First-principles data

LiZrPtGa (space group F-43m, cubic), biaxially strained by +1.5% in the (001) plane; LAK; volume 16.4 Å³ per atom
BC8 elemental silicon, P = 6 GPa; PBEsol; volume 16.9 Å³ per atom [experimental value: Si (Ia-3) at ambient pressure: volume 18.26 Å³/atom (diffraction)]
AlCuN (space group P4/nmm, tetragonal), P = 12 GPa; r2SCAN-L; volume 9.5 Å³ per atom
CsRb3I8 (space group Cm); PBEsol; volume 50.5 Å³ per atom
MgPt₅P (space group P4/mmm, tetragonal); r2SCAN+SOC; volume 15.2 Å³ per atom
Cu2O (space group Pn-3m), at 2 GPa; rSCAN; volume 12.6 Å³ per atom [experimental value: Cu2O (Pn-3m) at ambient pressure: volume 12.96 Å³/atom (diffraction)]
AuS2Cl (space group C2221); rVV10; volume 25.1 Å³ per atom
HfPt₂Au (space group I4/mmm, tetragonal); r2SCAN+D3(BJ)-ATM; volume 16.6 Å³ per atom
CaMg2Sb2 (space group P-3m1), +1% uniaxial strain along [11-20]; r2SCAN; volume 28.7 Å³ per atom [experimental value: unstrained CaMg2Sb2 (P-3m1): volume 28.51 Å³/atom (diffraction)]
Ti₄AuSnC₂ (space group P-6m2, hexagonal); r2SCAN; volume 14.4 Å³ per atom
MgCd₄Se₅ (space group R3m, rhombohedral), biaxially strained by -1.2% in the (0001) plane; r2SCAN; volume 27.9 Å³ per atom
ScAlO3 (space group Pmn21); SevenNet-0 (machine-learned potential); volume 16.7 Å³ per atom [experimental value: ScAlO3 (Pnma): volume 9.30 Å³/atom (283 K, diffraction)]